HSE06 gives Ga4NP2As (Pmm2) a computed band gap of 0.95 eV.
vdW-DF gives Ni7Al (I4/mmm) a computed band gap of 0.00 eV.
HSE06+D3(BJ) predicts that bismuthinite (Bi2S3) (Pnma) has a computed band gap of 2.04 eV. Experimentally, it has a band gap of 1.3 eV (orthorhombic).
B1WC gives LN-type zinc metatitanate a computed band gap of 4.42 eV. When ZnTiO3 (R-3) is measured, the band gap is 3.06 eV.
HSE06 predicts that AgAu3Ga4O8 (R-3m) has a computed band gap of 1.27 eV.
LDA gives PtSnMoS6 (P3m1) a computed band gap of 0.00 eV.
HSE06 predicts that HfNb2Mo (Immm) has a computed band gap of 0.00 eV.
OFR2 predicts that Li5PTe (P4/mmm) has a computed band gap of 1.23 eV.
HSE06 gives rubidium monouranate (Cmmm) a computed band gap of 3.95 eV.
HSE06 predicts that CuAgSc2S3Te (Cm) (in the CuAgAl2S3Te lattice) has a computed band gap of 1.53 eV.
r2SCAN gives Nb2MoSe2Te4 (P3m1) a computed band gap of 0.00 eV.
revM11 gives Sb2TeO6 (Cmce) a computed band gap of 7.17 eV.
HSE06 predicts that MnCo2InN (P4/mmm) has a computed band gap of 0.00 eV.
HSE06+D3 predicts that HfPtO4 (I4_1md) has a computed band gap of 2.84 eV.
HSE06 predicts that chalcopyrite zinc silicon diarsenide has a computed band gap of 1.82 eV. In experiments on it, the band gap is 1.74 eV.
LDA predicts that ditantalum boride (I4/mcm) (+3% equibiaxial strain in (001)) has a computed band gap of 0.00 eV. Experiment gives unstrained Ta2B (C16 (Al2Cu type), I4/mcm) a band gap of 0 eV (a metal, no gap).